{"formula": "tetragonal YSbS", "sg": "P4/nmm, #129", "xc": "rev-vdW-DF2", "N(E) within ~0.4 eV of E_F [states/eV per atom]": 0.103}
{"formula": "cubic Ga2Ti6O", "sg": "Fm-3m, #225", "xc": "GGA-PBEsol", "G_H [GPa]": 58.55, "E_VRH [GPa]": 155.2, "second-order elastic constant C11 [GPa]": 185.1, "second-order elastic constant C12 [GPa]": 130.0, "second-order elastic constant C44 [GPa]": 96.48, "Poisson's ratio from the Hill-averaged bulk and shear moduli": 0.326}
{"formula": "rhombohedral TiCu2Cl6", "sg": "R3, #146", "xc": "rev-vdW-DF2", "heat of formation [eV per atom]": -1.20}
{"formula": "TiNbRh6Ga4", "sg": "Cmmm", "xc": "GGA-PBEsol", "volume per atom [Å3/atom]": 13.9}
{"formula": "rhombohedral Ni6Mn", "sg": "R-3m, #166", "xc": "r²SCAN", "N(E) within ~0.2 eV of E_F [states/eV per atom]": 1.146, "spin polarisation near the Fermi level [%]": -73.49, "highest spin moment of any atom [Bohr magnetons]": 3.470}
{"formula": "monoclinic Pt2NbSe4Te2", "sg": "Cm, #8", "case": "uniaxially strained by +0.5% along [010]", "xc": "rev-vdW-DF2", "calculated bandgap energy [eV]": 0.00}
{"formula": "triclinic C10H2CuF12O4", "sg": "P-1, #2", "xc": "DD-r2SCANH", "highest spin moment of any atom [Bohr magnetons]": 0.815}
{"formula": "monoclinic NbTaSnTe6", "sg": "Cm, #8", "xc": "PBEsol+DMFT", "largest lasting magnetic moment of any d shell in the paramagnetic regime [Bohr magnetons]": 0.121, "highest instantaneous on-site magnetic moment of the d electrons [Bohr magnetons]": 1.736, "mass enhancement m*/m": 1.023}
{"formula": "tetragonal Zn2AuLiGe", "sg": "I4mm, #107", "xc": "GGA-PBEsol", "volume per atom [Å3/atom]": 17.0}
{"formula": "monoclinic SnRhTe", "sg": "P2_1/c, #14", "case": "under 1.5 GPa", "xc": "r²SCAN", "calculated direct gap E_g,dir [eV]": 0.477}
{"formula": "rhombohedral Sb4MnSe8", "sg": "R-3m, #166", "case": "lattice parameters set to Ti4MnSe8 values", "xc": "vdW-DF-cx", "N(E) within ~0.4 eV of E_F [states/eV per atom]": 0.371, "spin polarisation near the Fermi level [%]": 1.29, "highest spin moment of any atom [Bohr magnetons]": 2.904}
{"formula": "monoclinic B4N2PSb", "sg": "Cm, #8", "case": "-3% isotropic strain within the (100) plane", "xc": "HSE", "N(E) within ~0.2 eV of E_F [states/eV per atom]": 0.069}
{"formula": "tetragonal Ga3Ni12Ru", "sg": "P4/mmm, #123", "xc": "r²SCAN", "net spin moment [μB per atom]": 0.37}
{"formula": "triclinic C14H14N4O6", "sg": "P-1, #2", "case": "uniaxially strained by -1.5% along [100]", "xc": "PET-MAD-S 1.6+D3(BJ) (machine-learned potential)", "remark": "without LO-TO splitting", "highest optical phonon frequency at Γ [cm-1]": 3462}
{"formula": "triclinic Pd2Si5GeP4", "sg": "P1, #1", "case": "uniaxial ε_[010] = -4.5%, ε_⊥ = 0", "xc": "CHGNet 0.3.0 (machine-learned potential)", "strain energy [meV per atom]": 13.70, "uniaxial stress (tension positive) [GPa]": -5.667}
{"formula": "trigonal SnF2O3S2", "sg": "P3_121, #152", "xc": "r2SCAN+D3(BJ)", "heat of formation [eV per atom]": -1.26}
{"formula": "rhombohedral Cr9Hf2Sc", "sg": "R-3m, #166", "xc": "r²SCAN", "volume per atom [Å3/atom]": 14.0}
{"formula": "H4CoO2F2", "sg": "C2/m", "xc": "PBEsol+DMFT", "largest lasting magnetic moment of any d shell in the paramagnetic regime [Bohr magnetons]": 2.910, "highest instantaneous on-site magnetic moment of the d electrons [Bohr magnetons]": 2.925}
{"formula": "trigonal Ag2Si3", "sg": "P-3m1, #164", "xc": "PET-OMAD-S (machine-learned potential)", "second-order elastic constant C44 [GPa]": 21.72, "Poisson's ratio from the Hill-averaged bulk and shear moduli": 0.374, "longitudinal wave speed c_L in a polycrystal [km s⁻¹]": 4.593, "S-wave velocity of the polycrystalline material [km s⁻¹]": 2.058, "Debye temperature derived from elastic moduli [K]": 264.9}
{"formula": "cubic GaAl3N4", "sg": "Pm-3m, #221", "xc": "TASK", "calculated direct gap E_g,dir [eV]": 3.456, "experimental value": "Al0.75Ga0.25N (alloy, wurtzite, P63mc): band gap = 5.25 eV (film, 300 K, deep-UV photoluminescence)"}
{"formula": "rock salt YN", "xc": "PET-MAD-S 1.6 (machine-learned potential)", "G_H [GPa]": 120.2, "E_VRH [GPa]": 284.0, "second-order elastic constant C11 [GPa]": 308.7, "second-order elastic constant C12 [GPa]": 68.93, "second-order elastic constant C44 [GPa]": 120.3, "Poisson's ratio from the Hill-averaged bulk and shear moduli": 0.182}
{"formula": "wurtzite GeC", "sg": "P6_3mc, #186", "case": "-2.25% isotropic strain within the (0001) plane", "xc": "GW (G₀W₀@PBE)", "calculated direct gap E_g,dir [eV]": 4.550}
{"formula": "orthorhombic Al8Ni2Nb", "sg": "Immm, #71", "case": "+4.5% isotropic strain within the (100) plane", "xc": "PET-OMAD-S (machine-learned potential)", "volume per atom [Å3/atom]": 15.4}
{"formula": "monoclinic Hg2Sn4S3Te3", "sg": "Pm, #6", "xc": "DFT-LDA", "remark": "doubtful: it includes the strain energy of another functional's geometry", "heat of formation [eV per atom]": -0.31}
{"formula": "monoclinic SnSi3Te8", "sg": "C2, #5", "xc": "revTPSS", "remark": "doubtful: it includes the strain energy of another functional's geometry", "heat of formation [eV per atom]": -0.07}
{"formula": "cubic YGe", "sg": "F-43m, #216", "xc": "vdW-DF3-opt1", "heat of formation [eV per atom]": 0.09}
{"formula": "In2GaP2As", "sg": "Immm", "case": "at 20 GPa", "xc": "TASK", "remark": "doubtful", "extinction coefficient at 589 nm": 0.705}
{"formula": "cubic RuTlKF6", "sg": "F-43m, #216", "xc": "SOGGA11", "spin polarisation near the Fermi level [%]": -100, "highest spin moment of any atom [Bohr magnetons]": 1.497}
{"formula": "Ag4AlSnSb2", "sg": "P-4m2", "xc": "rMS-RPBEl", "heat of formation [eV per atom]": 0.07}
{"formula": "rhombohedral Al5Ti2", "sg": "R-3m, #166", "xc": "EAM (force field)", "volume per atom [Å3/atom]": 17.1}
{"formula": "TaNbPtCo3", "sg": "R3m", "xc": "GGA-PBEsol", "volume per atom [Å3/atom]": 13.3}
{"formula": "orthorhombic CuBiBaTe3", "sg": "Cmcm, #63", "xc": "B3PW91", "calculated direct gap E_g,dir [eV]": 2.002, "median optical transition energy [eV]": 4.216}